Computed values

TiNi (nitinol) in Pnma, No. 62 by r²SCAN → energy of formation -0.4 eV/atom; vs expt.: TiNi (CsCl type, Pm-3m): formation enthalpy -15.9 kcal/mol, or -0.345 eV/atom (298 K)
SrB$_4$O$_7$ (strontium tetraborate) in C2, No. 5 by r²SCAN → density 3.98 g/cm³, energy above competing phases 9 meV/atom, cohesive energy 6.68 eV/atom; vs expt.: SrB4O7 (orthorhombic, Pmn21): density 4.01 g/cm³ (single crystal)
Ca2Y2HfSi3O13 in P21/m by G0W0 from r²SCAN → calculated band gap by G0W0 7.93 eV
Ac$_2$Ba$_2$GeSe$_2$S in Pmma, No. 51 by r²SCAN → energy of formation -2.0 eV/atom
Ni4Ga2Ge5 in R-3m, (01-15) surface, no spin by GGA-PBEsol → work function 4.5 eV
Zn$_{11}$PbTe$_8$Se$_4$ in P1, No. 1 by r²SCAN+rVV10 → shear modulus 19 GPa, Young's modulus 51 GPa
Si3N4 in C2/m by r²SCAN → volume 11 Å³/atom; vs expt.: Si3N4 (P63/m): volume 10.39 Å³/atom (150 K, diffraction)
B$_{25}$C$_6$N$_{25}$ in Pm, No. 6 by HSE → volume 11 Å³/atom